low cristobalite (silica) / BKS (force field) / cell volume per atom 13.2 Å^3/atom [observed: volume 14.27 Å³/atom (296 K, diffraction)]
VNbSiN in R3m, No. 160, pressure: 1.5 GPa / GGA-PBEsol / cell volume per atom 12.3 Å^3/atom
ordered CdS₀.₅Te₀.₅ in P3m1, No. 156, biaxial ε∥ = +3%, (0001) plane / GGA-PBEsol / cell volume per atom 30.2 Å^3/atom
RuVO₄ in Cmmm, No. 65 / GGA-PBEsol / cell volume per atom 9.9 Å^3/atom